1. Ba6SnO8 [Fm-3m]: HSE06 hybrid DFT lattice constant a 10.75 Å, density 5.726 g/cm³, mean distance to the nearest neighbour 2.438 Å, shortest distance from Sn to its first shell of neighbours 2.153 Å, longest distance from Sn to its first shell of neighbours 2.153 Å
2. GePb2Se4 [P21/m, No. 11]: r2SCAN meta-GGA theoretical smallest direct gap 1.129 eV [measured: GePb2Se4 (I-43d): band gap = 1.42 eV (optical)]
3. NiGe [C2/m], +1.5% biaxial strain in the (001) plane: AM05 density of states within about 0.2 eV of the Fermi level 0.407 states/eV per atom
4. MgN2Si [Cm, No. 8], at the lattice parameters of MgGeN2: GW (G₀W₀@HSE06) theoretical smallest direct gap 4.220 eV [measured: MgN2Si (Pna21): smallest direct gap = 6.35 eV (film, optical transmittance)]
5. NbO2 [Pa-3, No. 205]: TPSS density of states within about 0.4 eV of the Fermi level 0.819 states/eV per atom
6. GeO4Ti [P-4m2, No. 115], at the lattice parameters of HfGeO4: DFT (PBEsol) electron effective mass 0.30 m_e
7. Al3In2As2Sb3 [Cm]: optB88-vdW (remark: doubtful: it includes the strain energy of another functional's geometry) formation energy -0.3 eV/atom
8. AgGaS2 [P3m1], -3% uniaxial strain along [11-20]: DFT (PBEsol) energy relative to the unstrained cell 4.486 meV/atom, uniaxial stress, positive in tension -2.702 GPa